* AlYO3 (Imma), (001) in-plane biaxial strain of -1%: HSE06@PBE computed band-gap energy 6.2 eV
* ZnBe3Te4 (R3m): mBJ computed band-gap energy 2.3 eV
* Al8Fe4Gd (I4/mmm), (001) in-plane biaxial strain of -0.8%: r2SCAN computed band-gap energy 0.0 eV
* Pt6FeMn (P4/mmm), uniaxially strained by +0.5% along [110]: r2SCAN computed band-gap energy 0.0 eV
* monoclinic Se (P21/c), (001) in-plane biaxial strain of -1%: r2SCAN+D3(BJ) computed band-gap energy 1.5 eV [measured: unstrained Se (P21/c): optical gap = 2.2 eV (300 K, optical transmission)]
* 14H-SiC (P3m1), at 2.5 GPa: GFN1-xTB (tight binding) computed band-gap energy 2.2 eV [measured: SiC (α (wurtzite), P63mc) at ambient pressure: band gap = 3.3 eV (indirect)]
* Hg6SSe5 (P3m1): HSEsol computed band-gap energy 0.0 eV
* smithsonite (ZnCO3) (R-3c): GLLB-SC computed band-gap energy 6.4 eV
* GeSi2N4 (Pm), +3% biaxial strain in (001), no Poisson relaxation: GFN1-xTB (tight binding) computed band-gap energy 3.1 eV
* ScIn3O6 (R3): PBE computed band-gap energy 2.2 eV
* PtSe2, sheet: LDA (VWN) computed band-gap energy 1.3 eV
* Mo2W2S7Se (P3m1), (0001) in-plane biaxial strain of -2%: LDA computed band-gap energy 0.6 eV
* ordered Cd0.5Zn0.5S (P3m1): PBE computed band-gap energy 1.3 eV
* Zr2LaKO6 (Amm2): PBEsol computed band-gap energy 3.2 eV
* KNbO3 (Pm-3m), -1% biaxial strain in the (001) plane: HSE06@PBE computed band-gap energy 3.4 eV
* WO3 (P-421m), uniaxially strained by +0.5% along [110]: HSE06@PBE computed band-gap energy 2.9 eV [measured: unstrained WO3 (P21/c): band gap = 2.76 eV]